First-principles data

formula; symmetry; case; method; volume [Å³/atom]; measured
Hf2N2S; #164; at 9 GPa; PET-OMAD-S (machine-learned potential); 13.3; -
B2NP; #156; +0.8% uniaxial strain along [1-100]; GFN1-xTB (tight binding); 9.0; -
A15 V3Ir; -; -; PET-OMAD-S (machine-learned potential); 13.2; volume = 13.70 Å³/atom (diffraction)
T2-MgAl2C2; P-3m1; +1.6% biaxial strain in the (11-20) plane; GGA-PBEsol; 11.7; unstrained MgAl2C2 (P-3m1): volume = 11.49 Å³/atom (298 K, diffraction)
cubic AlAs; -; +3% uniaxial strain along [001]; GGA-PBE; 23.9; unstrained AlAs (F-43m): volume = 22.67 Å³/atom (diffraction)
ordered Sc0.25In0.75N; #156; -; MS2; 15.4; -
Mo2TaWN2; #99; -; revPBE; 12.4; -
cubic ZnS; -; -1% uniaxial strain along [111]; PBE+D3(BJ); 19.3; unstrained ZnS (F-43m): volume = 19.78 Å³/atom (diffraction)
BN; P-6m2; -; PET-OMAD-S (machine-learned potential); 5.8; BN (F-43m): volume = 5.91 Å³/atom (diffraction)
B2 CoAl; Pm-3m; at 5 GPa; r²SCAN; 11.0; -
MgAl7; #187; -; PBE+D3; 16.7; -
TiAl3; #65; -; GGA-PBE; 16.2; -
AgAl; #198; -; r²SCAN; 16.6; AgAl (R-3m): volume = 17.18 Å³/atom (diffraction)
KInTe2; #140; -; PET-OMAD-S (machine-learned potential); 33.3; volume = 33.78 Å³/atom (296 K, diffraction)
ordered Sn0.5Ge0.5O2; #88; -; GGA-PBEsol; 10.4; -
ordered Sc0.5Al0.5N; #156; -; LAK; 12.6; -